Bi2AsN (P4/mmm), constrained to the Y2AsN lattice | PBEsol (remark: without LO-TO splitting) | top zone-centre optical mode 198 cm-1
Cd4Zn3S5Te2 (R3m), under 1.5 GPa pressure | PBEsol (remark: without LO-TO splitting) | top zone-centre optical mode 327 cm-1
copper zinc zirconium selenide (Cu2ZnZrSe4) (I-42m) | r²SCAN (remark: without LO-TO splitting) | top zone-centre optical mode 263 cm-1
Cd4SnSSe4 (R3m), on the lattice of Pb4SnSSe4 | PET-MAD-S 1.6 (machine-learned potential) (remark: without LO-TO splitting) | top zone-centre optical mode 215 cm-1
cobalt silicide (Co2Si) (Fm-3m) | r²SCAN (remark: without LO-TO splitting) | top zone-centre optical mode 432 cm-1
titanium iridium cobalt germanide (TiIrCoGe) (I-4m2) | PET-OMat-S (machine-learned potential) (remark: without LO-TO splitting) | top zone-centre optical mode 274 cm-1
Nb-Ga compound Nb5Ga (P2/m), uniaxial strain ∥ [100]: -0.75% | r²SCAN (remark: without LO-TO splitting) | top zone-centre optical mode 242 cm-1
CsAuF6 (R-3m), +1% biaxial strain in the (0001) plane | HSE06 (remark: without LO-TO splitting) | top zone-centre optical mode 640 cm-1; vs experimental value: unstrained CsAuF6 (R-3): highest zone-centre phonon 640 cm⁻¹ (powder, infrared absorption)
SrSn5Te6 (C2/m) | r²SCAN (remark: without LO-TO splitting) | top zone-centre optical mode 130 cm-1
gold zinc chloride (Au2ZnCl4) (I-42m) | HISS+SOC (remark: without LO-TO splitting) | top zone-centre optical mode 286 cm-1
lead zirconium hafnium oxide (Pb2ZrHfO6) (R3m) | SevenNet-0 (machine-learned potential) (remark: without LO-TO splitting) | top zone-centre optical mode 768 cm-1
CdBe4S2Se3 (Imm2), uniaxial strain ∥ [010]: -3% | PBEsol (remark: without LO-TO splitting) | top zone-centre optical mode 613 cm-1